Formula & Space group & Case & Method & Remark & Result & measured \\
\hline
MoPtSe4 & P-6m2, no. 187 & - & DFT-LDA & - & density of states within about 0.2 eV of the Fermi level 0.511 states/eV per atom & - \\
Mg5LaY4 & P4/mmm, no. 123 & -1.5% uniaxial strain parallel to [100] & DFT (PBE) & - & volume 28.1 Å³ per atom & - \\
YScN2 & P-3m1 & - & DFT (PBEsol) & - & volume 12.7 Å³ per atom & - \\
Sr2HfMnO6 & P4/mmm, no. 123 & with the lattice vectors of Sr2HfTiO6 & WC & doubtful & density of states within about 0.2 eV of the Fermi level 0.192 states/eV per atom; spin polarisation near the Fermi level 62.65 % & - \\
LiBaP & P-62m, no. 189 & +0.8% biaxial strain parallel to (0001) & DFT (PBEsol) & - & volume 25.1 Å³ per atom & - \\
Al5P2As2Sb & Imm2, no. 44 & - & WC & - & mean electron mass 0.35 electron masses & - \\
vacancy-ordered double perovskite Cs2SnCl6 & - & -1.5% biaxial strain parallel to (001) & PBEsol+D3(BJ) & - & theoretical band gap 2.48 eV & unstrained Cs2SnCl6 (Fm-3m): optical gap 4.66 eV (diffuse reflectance) \\
HTaO3 & R-3, no. 148 & - & DFT (PBE) & doubtful: it includes the strain energy of another functional's geometry & energy of formation -1.83 eV per atom & - \\